When a sheet of BiSbSeTe2 (C2/m) (3 layers) is calculated with PBE+D3(BJ), the electron affinity is 4.51 eV.

We ran LAK on the Pb4Se5Sn (010) surface (R-3m, no. 166) (4.3 Å thick film) and found that its electron affinity is 3.11 eV.

When a 2D form of Bi2GeTe4 (R3m, no. 160) (number of layers: 2) is calculated with r2SCAN (remark: doubtful), the electron affinity is 4.33 eV.

When the HfO4Ti (001) surface (P2/c, no. 13) (5.0 Å thick film) is calculated with HSEsol, the electron affinity is 2.67 eV.

We ran PBE0@PBE on the GeSi (001) surface (C2/m, no. 12) (hydrogen-terminated film, 10.2 Å thick) and found that its electron affinity is 3.04 eV.

We ran MS2 on the Al2GaP3 (11-20) surface (P3m1, no. 156) (5.8 Å thick film) and found that its electron affinity is 5.08 eV.

We ran rev-vdW-DF2 on a sheet of GeS (R3m) (3 layers) (remark: doubtful) and found that its electron affinity is 5.78 eV. Measurements on GeS (Pnma) find an electron affinity of 4.11 eV (photoemission ionisation energy minus band gap).

When the wurtzite AlN (10-10) surface (8.1 Å thick film) is calculated with PBE0@PBE, the electron affinity is 2.46 eV. In experiments on AlN (wurtzite, P63mc), the electron affinity is 1.9 eV (298 K).

We ran vdW-DF-C09 on a sheet of WMoSe4 (C2/m) (2 layers) and found that its electron affinity is 4.08 eV.

When a (110) film of SiO2 (about 12 Å thick) is calculated with PBEsol, the electron affinity is 4.11 eV.

We ran PBEsol on the diamond cubic Si (110) surface (hydrogen-terminated film, 3.8 Å thick) and found that its electron affinity is 3.04 eV.

We ran r2SCAN+D4 on the Al3InN4 (11-20) surface (P3m1, no. 156) (8.0 Å thick film) and found that its electron affinity is 3.72 eV.

We ran PBE on a sheet of Ga2SeS (remark: doubtful) and found that its electron affinity is 3.90 eV.

When the Al3AsN2 (11-20) surface (P3m1, no. 156) (8.2 Å thick film) is calculated with PBE, the electron affinity is 3.93 eV.

We ran r2SCAN+D4 on a sheet of Bi4S3Te3 (C2/m) (1 layer) and found that its electron affinity is 4.94 eV.

When the GeO4Si (001) surface (P2/c, no. 13) (4.7 Å thick film) is calculated with RPBE, the electron affinity is 4.11 eV.